First-principles data

| Compound | Symmetry | System | Functional | Remark | Result | observed |
|---|---|---|---|---|---|---|
| rhombohedral SnGaInSrO6 | R3 | on the lattice of SrAlInSnO6 | DFT-PBEsol | - | static dielectric constant κ 12.4 | - |
| WC-type molybdenum phosphide | - | +3.6% shear strain between [11-20] and [0001] | DFT-PBEsol | without LO-TO splitting | ω_max(Γ) 443 1/cm | unstrained MoP (P-6m2): highest zone-centre phonon 409 cm⁻¹ (single crystal, Raman at room temperature) |
| Cu3Au-type Ir3V | - | +3% uniaxial strain along [001] | hybrid DFT (HSE06) | - | V/N 13.8 Å3/atom | unstrained Ir3V (Pm-3m): volume 13.83 Å³/atom (diffraction) |
| Zn5S2Se2Te | R3m | - | PET-OMat-S+D3(BJ) (machine-learned potential) | - | modulus of rigidity (Hill average) 27.38 GPa; Young's modulus (Voigt–Reuss–Hill average) 71.63 GPa; elastic stiffness c11 100.7 GPa; elastic stiffness c12 46.62 GPa; elastic stiffness c13 36.48 GPa; elastic stiffness c33 119.7 GPa | - |
| hexagonal SnNi2Sb | P-6m2 | +1.2% biaxial strain in the (0001) plane | LAK | - | computed band gap Eg 0.00 eV | - |
| rhombohedral Au3Mo | R-3m | - | RPA@r²SCAN | - | enthalpy of formation 0.18 eV/atom | - |
| MnIrCoGe | F-43m | at 12 GPa | PBEsol+DMFT | - | largest local d moment surviving at long times in the paramagnet 3.496 μ_B; maximum instantaneous local moment of a d shell 3.661 μ_B | - |
| trigonal YSr2S3 | P-3m1 | - | PET-OMat-S (machine-learned potential) | - | bulk modulus 61 GPa | - |